Calculated properties

| formula | space group | case | functional | remark | result | experiment |
|---|---|---|---|---|---|---|
| CaAl2TiO6 | P4/mmm | - | PBEsol | - | volume 10 Å³/atom | - |
| cubic SrTiO3 | Pm-3m | +2% biaxial strain in the (111) plane | PBE+D2 | - | volume 12 Å³/atom | unstrained SrTiO3 (Pm-3m): volume = 11.91 Å³/atom (diffraction) |
| trigonal Ga₃AlAs₄ | P3m1 | - | MACE-MPA-0+D3(BJ) (machine-learned potential) | without LO-TO splitting | highest zone-center phonon frequency 345 cm-1 | - |
| triclinic NaLuNi₆O₈ | P1 | - | PBE+U | - | lattice constant a 5.485 Å; lattice constant b 5.563 Å; lattice constant c 5.602 Å | - |
| zincblende aluminum phosphide | F-43m | - | PBE | - | bulk modulus 82 GPa | bulk modulus = 95 GPa |
| Ba2CaNb3O9 | Cmmm | - | PBEsol | - | density of states within about 0.4 eV of the Fermi level 0.237 states/eV per atom | - |
| orthorhombic Sr₂HfZrO₆ | Pmma | - | SCAN | - | calculated band gap 4.2 eV | - |
| orthorhombic lanthanum niobate | Cmmm | - | SevenNet-l3i5 (machine-learned potential) | - | formation energy -2.9 eV/atom | - |
| tetragonal In₄SbAs₂P | P-42m | -3% biaxial strain in the (110) plane | PBEsol | - | energy relative to the unstrained cell 16.64 meV/atom; mean in-plane stress, positive in tension -3.038 GPa | - |
| InBr | Cmcm | at 4.5 GPa | r²SCAN | - | lattice constant a 4.324 Å; lattice constant b 11.74 Å; lattice constant c 4.371 Å; density 5.826 g/cm³; mean distance to the nearest neighbour 2.933 Å; shortest distance from Br to its first shell of neighbours 2.933 Å | InBr (Cmcm): a = 4.46, b = 12.39, c = 4.73 Å (diffraction, on the paper's own axes); InBr (orthorhombic, Cmcm) at ambient pressure: density = 4.96 g/cm³ |
| InScAl2N4 | P3m1 | +2% biaxial strain in the (10-10) plane | r²SCAN | - | hole mass (harmonic mean over directions) 0.796 m_e; energy relative to the unstrained cell 9.418 meV/atom; mean in-plane stress, positive in tension 5.885 GPa | - |
| rocksalt hafnium nitride | Fm-3m | - | PBEsol | - | Poisson's ratio (Hill average) 0.257; longitudinal speed of sound in a polycrystal 6.073 km/s; transverse speed of sound in a polycrystal 3.473 km/s; elastic Debye temperature 511.7 K | Poisson's ratio = 0.28 (sound velocity), Debye temperature = 421 K (calorimetric) |